β-Na2CuP2O7: calculated and measured properties

Volume. Calculations give 12.7 Å³/atom with r2SCAN+U and 12.69 Å³/atom with r2SCAN. Experiment gives 12.77 Å³/atom (diffraction).